DFT results

Crystal & Symmetry & System & observed & Method & Remark & Result \\
\hline
brookite TiO2 & Pbca & (010) surface, 9.2 Å film & TiO2 (brookite, Pbca): mean surface energy = 1 J/m² (calorimetry) & PET-MAD-S 1.6 (machine-learned potential) & - & specific surface energy 1.15 J/m2 \\
rhombohedral LuAlO$_3$(11$\bar{2}$0) surface & R3c & thickness t = 7.9 Å & - & DFT (PBE) & - & electron affinity χ 2.59 eV \\
zincblende SiGe(110) surface & F$\bar{4}$3m & 7.9 Å thick hydrogen-passivated film & - & DFT-LDA & - & ionisation energy 4.66 eV \\
rhombohedral Ga$_2$TeSe & R3m & ultrathin sheet, 1-layer & - & HSE06@PBE & doubtful & electron affinity χ 3.90 eV \\
tetragonal BeZnO$_2$(110) surface & I$\bar{4}$2d & thickness t = 7.6 Å & - & DFT (PBEsol) & - & electron affinity χ 3.78 eV \\
orthorhombic Sr$_2$CuNi$_3$As$_4$ & C222 & - & - & DFT (PBE) & - & cell volume per atom 18.5 A^3/atom \\
tetradymite-type Sb2SeTe2 & R-3m & neutral Se vacancy, 35-atom cell & undoped Sb2SeTe2 (R-3m): band gap = 0.34 eV (296 K, optical transmission) & PBE0 & doubtful: the step to a band edge, which was taken from another method's bands, may not hold here & theoretical widest gap in the density of states around E$_F$ 1.089 eV; theoretical HOMO-LUMO energy gap ΔE$_{HL}$ 1.089 eV \\
TiPI & P3m1 & Si substituting for P, 1 in 9 & - & r2SCAN meta-GGA & doubtful & total spin magnetic moment of the cell 0.500 Bohr magnetons; largest single-site spin moment (m$_{max}$) 0.061 Bohr magnetons \\
monoclinic CsLiH$_4$SO$_5$ & Cm & neutral missing O atom (VO) (site 3 of 4), supercell size: 24 atoms & - & PBE+D3(BJ) & - & theoretical widest gap in the density of states around E$_F$ 4.285 eV; theoretical HOMO-LUMO energy gap ΔE$_{HL}$ 4.285 eV \\
orthorhombic tridymite (SiO$_2$) & C222$_1$ & (110) facet, thickness t = 13.2 Å & bulk SiO2 (P42/mnm): optical gap = 8.75 eV (single crystal, 290 K, optical absorption threshold) & DFT (PBE) & - & theoretical E$_g$ (direct) 1.555 eV \\
As2Te3 & C2/m & sheet, 2 layers & - & PBE+D3(BJ) & - & energy of cleavage 0.60 J/m2 \\
AlH3 & Pnnm & (010) surface, 7.4 Å film & bulk AlH3 (R-3c): optical gap = 3.72 eV (powder, UV-vis diffuse reflectance absorption edge) & HSE06@PBE & - & theoretical E$_g$ (direct) 4.074 eV \\
monoclinic GaAlN$_2$ & Cm & P substitutional on N (PN) (site 2 of 6), 1 out of 12 & - & WC & - & theoretical widest gap in the density of states around E$_F$ 1.620 eV; theoretical HOMO-LUMO energy gap ΔE$_{HL}$ 1.620 eV \\
orthorhombic Ti$_2$HfCN$_2$(010) surface & Immm & thickness t = 6.6 Å & - & DFT (PBEsol) & - & specific surface energy 1.56 J/m2 \\
hexagonal MoRu$_4$ & P$\bar{6}$m2 & Co substitutional on Ru (CoRu) (site 3 of 5), 4.17% Co-doped & - & DFT (PBEsol) & - & a 2.704 Å; lattice parameter c 21.51 Å; mean dopant–neighbour distance over the 12 closest atoms 2.648 Å; atomic volume change ΔΩ/Ω$_0$ -0.715 % \\
rocksalt RbBr(110) surface & Fm$\bar{3}$m & thickness t = 4.8 Å & - & PBE+D3 & - & ionisation energy 5.69 eV \\
MoSe$_2$ & - & vanadium substitutional on Mo in a sheet, 25% V-doped & - & DFT (PBEsol) & doubtful: the moment doesn't fit the electron count, so bands are partly filled on this k-mesh & total spin magnetic moment of the cell 0.520 Bohr magnetons; largest single-site spin moment (m$_{max}$) 0.224 Bohr magnetons \\
orthorhombic Ni$_3$Sn(100) surface & Pmmn & thickness t = 6.3 Å & - & r2SCAN meta-GGA & doubtful & mean density of states in a window of roughly ±0.2 eV centred on E$_F$ 1.091 states/eV per atom \\
monoclinic Ta$_2$As$_3$P(010) surface & Cm & thickness t = 10.0 Å & - & DFT (PBE) & - & WF 4.55 eV \\
Fe$_3$Ge & - & film, in (111) orientation,, approximately 8 Å thick, with Os on the outermost Fe sites & - & DFT (PBEsol) & - & mean density of states in a window of roughly ±0.2 eV centred on E$_F$ 1.180 states/eV per atom; spin polarisation near the Fermi level -21.68 %; largest single-site spin moment (m$_{max}$) 2.082 Bohr magnetons \\
monoclinic BiSb$_3$Se$_2$Te$_4$ & Cm & - & - & PBE+D3(BJ) & - & a 19.79 Å; b-axis length 4.215 Å; lattice parameter c 7.310 Å; density ρ 6.821 g/cc; mean nearest-neighbour distance 2.988 Å; lattice angle β of the conventional cell 97.03 ° \\
zincblende AlAs & F$\bar{4}$3m & - & a = 5.662 Å (sphalerite, 298 K), density = 3.76 g/cm³ (zincblende, calculated from lattice parameter) & DFT (PBEsol) & - & a 5.681 Å; density ρ 3.691 g/cc; mean nearest-neighbour distance 2.460 Å; shortest nearest-neighbor distance 2.460 Å \\
trigonal FePtNi & P3m1 & Cu substitutional on Pt (CuPt), 25% Cu-doped & - & RPBE & - & mean density of states in a window of roughly ±0.4 eV centred on E$_F$ 0.921 states/eV per atom; spin polarisation near the Fermi level -50.18 %; total spin magnetic moment of the cell 14.14 Bohr magnetons; largest single-site spin moment (m$_{max}$) 2.742 Bohr magnetons \\
RhAl & - & (110) film, about 8 Å thick, with Ti for the outermost Al & - & DFT-LDA & - & WF 4.51 eV \\